{"formula": "K2NiF4-type C2S", "xc": "r²SCAN", "volume [A^3/atom]": 10.6, "measured": "Ca2SiO4 (P21/c): volume 12.37 Å³/atom (diffraction)"}
{"formula": "trigonal Bi₂Au₅Sb₄", "sg": "P-3m1", "xc": "r²SCAN+D4", "volume [A^3/atom]": 24.6}
{"formula": "RbBa3Hf3O8F3", "sg": "P4/nmm", "xc": "r²SCAN+rVV10", "volume [A^3/atom]": 15.2}
{"formula": "monoclinic Sb₇Te", "sg": "C2/m", "xc": "r²SCAN+rVV10", "volume [A^3/atom]": 29.4}
{"formula": "Na2Ir(OH)6", "sg": "P-1", "xc": "r²SCAN+rVV10", "volume [A^3/atom]": 8.6}
{"formula": "triclinic NbCuO₃", "sg": "P-1", "xc": "r²SCAN", "volume [A^3/atom]": 14.4, "measured": "NbCuO3 (C2/m): volume 13.54 Å³/atom (diffraction)"}
{"formula": "orthorhombic GaZnPtYb", "sg": "Pnma", "xc": "r²SCAN", "volume [A^3/atom]": 18.3}
{"formula": "hexagonal Ru₃Ta", "sg": "P-6m2", "xc": "r²SCAN", "volume [A^3/atom]": 14.7}
{"formula": "hexagonal Zn₃Ru", "sg": "P6₃/mmc", "xc": "r²SCAN", "volume [A^3/atom]": 13.4, "measured": "Zn3Ru (I4/mmm): volume 13.80 Å³/atom (293 K, diffraction)"}
{"formula": "tetragonal SnPt₆Ti", "sg": "P4/mmm", "xc": "r²SCAN", "volume [A^3/atom]": 15.7}
{"formula": "Ni9CdInSnN3", "sg": "P3m1", "xc": "r²SCAN", "volume [A^3/atom]": 11.3}
{"formula": "orthorhombic Al₂NiTb", "sg": "Cmcm", "xc": "r²SCAN", "volume [A^3/atom]": 17.8}